PBEsol predicts that matlockite-type BaFI has an average volume per atom of 28.1 Å³ per atom. As measured, it has a volume of 28.74 Å³/atom (diffraction).
HSE06@PBE gives rock-salt AgBr a calculated electronic band gap of 1.94 eV. When AgBr (Fm-3m) is measured, the band gap is 2.68 eV (NaCl structure, indirect, at low temperature).
rev-vdW-DF2 predicts that the In3B2PAs4 (100) surface in Imm2 (7.6 Å thick film) (remark: doubtful: it includes the strain energy of another functional's geometry) has a surface formation energy of 0.43 J m⁻².
r2SCAN gives an arsenic dopant on a silicon site (As_Si) (site 3 of 3) in Ti13Si3 in Pmm2 (1 out of 6) a DOS within ~0.4 eV of EF of 1.018 states/eV per atom.
HSE06 predicts that the Nb2B3 (001) surface in Cmcm (4.7 Å thick film) has a calculated electronic band gap of 0.00 eV.
MACE-MPA-0 (machine-learned potential) predicts that neutral tin on the palladium site (Sn_Pd) in PdCuSn2 in P-3m1 (36-site supercell, all Δμ = 0 relative to the elemental phases) has a formation energy E_f of 1.64 eV.
TM predicts that Mn2Fe3Ge3 in R-3m (remark: doubtful: it includes the strain energy of another functional's geometry) has an E_form of -0.20 eV/atom.
HSE12s gives Ba6Cu3Al2Ga19 in P2 (distant dopant pair) (remark: doubtful: it includes the strain energy of another functional's geometry) an E(pair) − E(isolated defects) of 0.121 eV.